DFT results

Calculations on Cl substituting for N (site 2 of 3) in Hf3Zr4N7 [R3] (1 in 14) with r²SCAN yield a density of states within about 0.4 eV of the Fermi energy of 0.333 states/eV per atom. Calculations on ZrCuAl [P-6m2] with LDA yield a density of states within about 0.4 eV of the Fermi energy of 0.612 states/eV per atom. With PBEsol, we obtain for SrMgZnGa2 [I-4m2, tetragonal] a density of states within about 0.4 eV of the Fermi energy of 0.411 states/eV per atom, an arithmetic mean of the Voigt and Reuss shear moduli of 33.86 GPa, a Hill-averaged Young's modulus of 83.13 GPa, a C11 of 94.23 GPa, a C12 of 20.71 GPa and a C13 of 34.67 GPa. Calculations on paramelaconite (Cu4O3) with HSE06 yield a density of states within about 0.4 eV of the Fermi energy of 0.000 states/eV per atom and a max. atomic spin moment ms of 0.725 Bohr magnetons. Measurements on it find an ordered moment of 0.46 μB (for Cu, on Cu²⁺, the only magnetic site, by neutron diffraction, on a natural single crystal). Calculations on a neutral Zr vacancy in Zr2ZnGa3 [R-3m] (24-atom cell) with HSE06 yield a density of states within about 0.4 eV of the Fermi energy of 0.338 states/eV per atom. With r2SCAN-L, we obtain for an Au-for-Cu substitution (Au_{Cu}) (7-fold site) in SrHfCu4Al2 [P-6m2, hexagonal] (substitution level 1/16) a density of states within about 0.4 eV of the Fermi energy of 0.461 states/eV per atom. Calculations on a P-for-N substitution (P_{N}) in MgTi4InN2 [P-6m2, hexagonal] (substitution level 1/8) with HSE06 yield a density of states within about 0.4 eV of the Fermi energy of 0.387 states/eV per atom. Calculations on Pd substituting for Pt in PtAg3 [P-6m2] (1 in 9) with vdW-DF2 yield a density of states within about 0.4 eV of the Fermi energy of 0.335 states/eV per atom. Calculations on Ti5Ru6Sb [Immm, orthorhombic] with HSEsol yield a density of states within about 0.4 eV of the Fermi energy of 0.403 states/eV per atom. Calculations on a neutral missing In atom (v_{In}) (6-fold site) in In3Sn3Se8 [R-3m, rhombohedral] (28-atom supercell) with r2SCAN+D3(BJ) yield a density of states within about 0.4 eV of the Fermi energy of 0.443 states/eV per atom. With BLYP, we obtain for a neutral missing Cr atom (v_{Cr}) (next to 4 C and 2 N) in CrTiCN [P-1, triclinic] (32-atom supercell) a density of states within about 0.4 eV of the Fermi energy of 0.380 states/eV per atom, a spin polarization around the Fermi energy of 4.19 %, a total magnetic moment per cell of 1.52 Bohr magnetons and a max. atomic spin moment ms of 2.093 Bohr magnetons. Calculations on a Ni-for-Zn substitution (Ni_{Zn}) (site 1 of 3) in Sr2Pt3Zn4In [C222, orthorhombic] (substitution level 1/12) with HSE06 yield a density of states within about 0.4 eV of the Fermi energy of 0.335 states/eV per atom.